{"compound": "MoSSe", "space_group": "P-6m2", "system": "uniaxially strained by -1% along [11-20]", "method": "HSEsol", "computed VBM–CBM gap [eV]": 1.2, "lab value": "MoSSe (Janus 1H monolayer, P3m1): optical gap 1.75 eV (monolayer, 77 K, photoluminescence)"}
{"compound": "η-AuSn4", "space_group": "Ccce", "method": "DFT-PBEsol", "lattice parameter a [Å]": 6.490, "length of lattice vector b [Å]": 11.77, "c-axis length [Å]": 6.523, "ρ_calc [g/cm^3]": 8.959, "mean nearest-neighbor separation [Å]": 2.861, "lab value": "a = 6.547, b = 11.757, c = 6.496 Å (X-ray diffraction, on the paper's own axes); AuSn4 (Aea2): density 8.931 g/cm³ (297.8 K, specific gravity of alloy at this composition)"}
{"compound": "AlInNSb", "space_group": "P3m1", "system": "uniaxially strained by -2% along [0001]", "method": "PET-OMat-S (machine-learned potential)", "lowest optical phonon frequency at Γ (imaginary shown as negative) [cm⁻¹]": 59.47}
{"compound": "orthorhombic cesium lead bromide", "method": "DFT-PBE", "computed E_g^dir [eV]": 2.898}
{"compound": "Cd2HgSeTe2", "space_group": "I-4m2", "method": "MACE-MPA-0 (machine-learned potential)", "elastic modulus C44 [GPa]": 19.10, "Voigt-Reuss-Hill Poisson ratio ν_VRH": 0.335, "v_L (polycrystal) [km/s]": 2.934, "transverse elastic wave velocity in the polycrystal [km/s]": 1.462, "Debye characteristic temperature from elastic data [K]": 149.9}
{"compound": "Pd5PbGe", "space_group": "R3m", "method": "DFT-PBEsol", "mean density of states in a window of roughly ±0.2 eV centred on E_F [states/eV per atom]": 0.604}
{"compound": "Sr2Ti2Sb2OF2", "space_group": "I4/mmm", "system": "+1.5% biaxial strain in the (001) plane", "method": "rev-vdW-DF2+U", "mean density of states in a window of roughly ±0.2 eV centred on E_F [states/eV per atom]": 0.391}
{"compound": "Cd3S2Se", "space_group": "Cm", "system": "under biaxial strain of -0.75% in the (100) plane", "method": "Stillinger-Weber (force field)", "ΔE vs. the undeformed cell [meV/atom]": 1.085, "average in-plane stress (tensile positive) [GPa]": -0.909}
{"compound": "lithium orthogermanate", "space_group": "P-1", "system": "under biaxial strain of +2% in the (001) plane", "method": "DFT (LDA)", "computed E_g^dir [eV]": 4.122}
{"compound": "Sn3S2Se4", "space_group": "P3m1", "method": "r2SCAN+D3(BJ)", "hole conductivity effective mass (directional harmonic mean) [mₑ]": 0.636}
{"compound": "211 MAX phase AlCNb2", "system": "(11-20) biaxial strain, ε_∥ = +2%, ε_⊥ = 0", "method": "DFT-PBE", "mean density of states in a window of roughly ±0.2 eV centred on E_F [states/eV per atom]": 0.417}
{"compound": "1T-hafnium diselenide", "space_group": "P-3m1", "system": "under biaxial strain of +1.5% in the (0001) plane", "method": "PBE+D3(BJ)", "lowest optical phonon frequency at Γ (imaginary shown as negative) [cm⁻¹]": 99.08}
{"compound": "GeSi2", "space_group": "Cm", "method": "PET-OMat-S (machine-learned potential)", "mean atomic volume [Å^3/atom]": 23}
{"compound": "indium nitride", "method": "TPSS", "remark": "without LO-TO splitting", "top zone-centre optical mode [cm⁻¹]": 553, "lab value": "InN (F-43m): highest zone-centre phonon 457 cm⁻¹ (film, Raman scattering)"}
{"compound": "AlIn2P3", "space_group": "P3m1", "method": "DFT (r2SCAN)", "elastic modulus C33 [GPa]": 146.7, "elastic modulus C44 [GPa]": 34.25, "Voigt-Reuss-Hill Poisson ratio ν_VRH": 0.276, "estimated Vickers hardness (empirical correlation) [GPa]": 5.914, "v_L (polycrystal) [km/s]": 5.594, "transverse elastic wave velocity in the polycrystal [km/s]": 3.110}
{"compound": "HfSTe", "system": "atomically thin sheet, -0.5% in-plane biaxial strain", "method": "DFT (LDA)", "work function φ [eV]": 5.0}